Calculated properties

PBEsol run on Pb2FeBiO6 (space group Fm-3m), at 5 GPa (remark: not the ground state) finished: theoretical band gap = 0.00 eV
GW (G0W0@PBE) run on ordered Ge0.5Si0.5O2 (space group Cmmm) finished: theoretical band gap = 5.05 eV
PBE run on TaWO4 (space group Cmmm), ε_biax = +2% in the (001) plane finished: theoretical band gap = 0.00 eV
HSE06@PBE run on H2HfTeO6 (space group R-3) finished: theoretical band gap = 4.28 eV
HSE06@PBE run on HfSSe (space group P3m1), uniaxially strained by +1.5% along [1-100] finished: theoretical band gap = 1.35 eV
GFN1-xTB (tight binding) run on Mo3ReS8 (space group Imm2), ε_biax = +1% in the (001) plane (remark: doubtful: it relaxed to a cell whose proportions differ from the given one's by over 8%) finished: theoretical band gap = 0.00 eV
GW (G0W0@PBE) run on pyrite-type magnesium difluoride finished: theoretical band gap = 10.86 eV [lab value: MgF2 (P42/mnm): optical gap 11.8 eV (single crystal, approximate one-photon absorption edge)]
PBEsol run on Tl2PbSe3 (space group P-1), on the lattice of Tl2SnSe3 finished: theoretical band gap = 0.00 eV
GW (G0W0@LDA) run on NaFeN (space group P6_3mc), ε_biax = -1% in the (10-10) plane finished: theoretical band gap = 0.48 eV
LAK run on InH3O3 (space group P63/m) finished: theoretical band gap = 3.22 eV [lab value: InH3O3 (cubic, Im-3): band gap 4.99 eV (powder, UV-vis diffuse reflectance)]
PBE run on Li2MnCoAs2 (space group P-4m2), under biaxial strain of +2.4% in the (001) plane, other dimensions fixed (remark: doubtful) finished: theoretical band gap = 0.00 eV
WC run on ordered LiTa0.5Nb0.5O3 (space group R3) finished: theoretical band gap = 3.46 eV
HSE06@PBE run on Bi2STe2 (space group R3m), at 3 GPa finished: theoretical band gap = 0.82 eV [lab value: Bi2STe2 (R-3m) at ambient pressure: band gap 0.22 eV (polycrystal, from the Seebeck coefficient against temperature)]
HSE06@PBE run on ordered W0.5Mo0.5O3 (space group Amm2), sheared by +1.2% between the [100] and [010] axes finished: theoretical band gap = 2.88 eV
PBEsol+D3(BJ) run on ordered GaP0.25As0.5Sb0.25 (space group Pm) finished: theoretical band gap = 0.00 eV
HSE06 run on In3Sc5N8 (space group P3m1) finished: theoretical band gap = 1.85 eV
GW (G0W0@PBE) run on zinc blende aluminium nitride finished: theoretical band gap = 4.69 eV [lab value: band gap 5.34 eV (zinc blende, indirect)]
LDA run on ordered In0.125Ga0.75Al0.125N (space group Pm), ε_biax = +0.5% in the (010) plane finished: theoretical band gap = 1.42 eV
HSE06 run on NaLaTi2O6 (space group P4/mmm) finished: theoretical band gap = 3.41 eV
HSE06 run on CuIn2PS2 (space group I-4m2), at 4.5 GPa finished: theoretical band gap = 1.19 eV
LDA run on h-BN (space group P63/mmc), -1.6% uniaxial strain along [11-20] finished: theoretical band gap = 3.42 eV [lab value: unstrained BN (h-BN, P63/mmc): band gap 6.1 eV]
LDA run on PtNi3Ge2Si2 (space group Pm), uniaxially strained by +0.5% along [010] finished: theoretical band gap = 0.00 eV
r2SCAN0 run on Hf2PtNiGe2 (space group P-4m2), -1% biaxial strain in the (001) plane finished: theoretical band gap = 1.23 eV
HSE06 run on Cd5SSe3Te (space group Imm2) finished: theoretical band gap = 1.34 eV